Computed values

defect chalcopyrite CdAl2S4 (space group I-4); GW (G0W0@r2SCAN); computed energy band gap: 4.67 eV [experimental value: optical gap 3.94 eV (assuming a direct transition, at 85 K, from optical transmittance and reflectance, on a single crystal)]
ZrGeTe (space group P4/nmm); DFT (r2SCAN); computed energy band gap: 0.00 eV [experimental value: band gap 0 eV (tetragonal ZrSiS-type (PbFCl-type), metallic, no gap)]